Simulation summary

In8As7Sb in P-4m2, ε_biax = +2.4% in the (001) plane; GFN1-xTB (tight binding); cell volume per atom 29 Å³/atom
Ta2Co3NiSi6 in R3m, 9 GPa; r2SCAN meta-GGA; cell volume per atom 13 Å³/atom
BaY2O2 in I4/mmm; r2SCAN meta-GGA; cell volume per atom 29 Å³/atom
Cs3PO2S2 in Imm2; r2SCAN meta-GGA; cell volume per atom 30 Å³/atom
Ti3TaAl2C2 in P3m1, ε_biax = +0.75% in the (10-10) plane; PET-OMAD-S (machine-learned potential); cell volume per atom 14 Å³/atom
Ag2Co2TeO6 in C2/m; r2SCAN meta-GGA; cell volume per atom 14 Å³/atom
V2CoAuNi8 in P-4m2; DFT (PBEsol); cell volume per atom 11 Å³/atom
ZrCo6Ge4Si2 in P-6m2, +2% biaxial strain in the (0001) plane; r2SCAN meta-GGA; cell volume per atom 13 Å³/atom
Y3InN2 in P63/mmc; PET-OMat-S (machine-learned potential); cell volume per atom 19 Å³/atom
ReTe2 in P-3m1; r2SCAN+rVV10; cell volume per atom 26 Å³/atom
Cu3AgHf2S4Se2 in P1; PET-OMat-S (machine-learned potential); cell volume per atom 22 Å³/atom
Sr2UMgO6 in Fm-3m; r2SCAN meta-GGA; cell volume per atom 14 Å³/atom
SrBiO3 in P21/c; PET-OMAD-S (machine-learned potential); cell volume per atom 15 Å³/atom [experiment: volume = 15.38 Å³/atom (diffraction)]
Ag7Cu in R-3m, ε_biax = -1% in the (0001) plane; r2SCAN meta-GGA; cell volume per atom 16 Å³/atom
Au2CdSiSe4 in I-42m; SevenNet-0 (machine-learned potential); cell volume per atom 26 Å³/atom
LiY2Cu2 in P4/mbm, at 4 GPa; r2SCAN+rVV10; cell volume per atom 20 Å³/atom
MnNi2Al in P4/mmm; r2SCAN meta-GGA; cell volume per atom 12 Å³/atom
Lu2ZnNi2 in Immm, uniaxially strained by -3% along [100]; r2SCAN meta-GGA; cell volume per atom 17 Å³/atom
NbF4 in I4/mmm, ε_biax = +2% in the (001) plane; rVV10; cell volume per atom 14 Å³/atom
CdInSbSe in R3m; SevenNet-l3i5 (machine-learned potential); cell volume per atom 34 Å³/atom
V7Pd9 in I4/mmm; r2SCAN meta-GGA; cell volume per atom 14 Å³/atom
Sc4CoRu3C8 in I-42m, 6 GPa; vdW-DF3-opt1; cell volume per atom 11 Å³/atom
Sr2Zr2N5 in P4/mmm; r2SCAN+rVV10; cell volume per atom 16 Å³/atom
PuRh3 in Pm-3m; rVV10; cell volume per atom 16 Å³/atom [experiment: volume = 16.11 Å³/atom (diffraction)]
Sr2ZrPdO6 in P4/mmm, ordered P4/mmm structure with 67% unlike-atom pairs; DFT (PBEsol); cell volume per atom 13 Å³/atom
Ru4Ag2CuNi5 in Cm, Cm order with 22% unlike pairs; PET-OMat-S (machine-learned potential); cell volume per atom 13 Å³/atom
Ta3FeNi in Cmme; DFT (PBEsol); cell volume per atom 15 Å³/atom
MnSe in P-3m1, -1% biaxial strain in the (0001) plane; rev-vdW-DF2; cell volume per atom 22 Å³/atom [experiment: unstrained MnSe (P63mc): volume = 24.70 Å³/atom (diffraction)]
SnPtS2Te2 in P2/m, ε_biax = -2.4% in the (001) plane; rev-vdW-DF2; cell volume per atom 24 Å³/atom
C2H12Ga2N2 in P21/c, at 1.5 GPa; r2SCAN+D4; cell volume per atom 8 Å³/atom
BaPt2P in I41/amd, ε_biax = +4.5% in the (110) plane; DFT (PBEsol); cell volume per atom 26 Å³/atom
TiSn2NbSe8 in P3m1, -3% biaxial strain in the (0001) plane; r2SCAN+rVV10; cell volume per atom 23 Å³/atom